Simulation summary

With DFT-PBE, we obtain for GaAlN2 (No. 156) a calculated smallest direct gap of 2.587 eV.
With DFT-PBE, we obtain for In3GaS6 (No. 146) a calculated smallest direct gap of 0.383 eV.
With revPBE, we obtain for BaSrTi2O6 (P4/mmm) (+1.2% biaxial strain in the (100) plane) a calculated smallest direct gap of 1.895 eV. Experiment gives BaSrTi2O6 (alloy, Pm-3m) a smallest direct gap of 3.96 eV (film, optical transmittance).
Calculations on InAl2BP4 (No. 156) (+1.5% [0001] uniaxial strain, lateral dimensions fixed) with HSE06@PBE yield a calculated smallest direct gap of 0.953 eV.
With GW (G0W0@PBE), we obtain for GaAlAsP (Pm) a calculated smallest direct gap of 1.954 eV.
Calculations on GeSiN2O (No. 8) (-0.75% biaxial strain parallel to (001)) with HSE06@PBE yield a calculated smallest direct gap of 5.026 eV.
With HSE03, we obtain for TiSiO4 (No. 216) a calculated smallest direct gap of 5.670 eV.
Calculations on CdHgZnTe3 (No. 44) (-3% biaxial strain parallel to (001)) with DFT-r2SCAN yield a calculated smallest direct gap of 0.616 eV.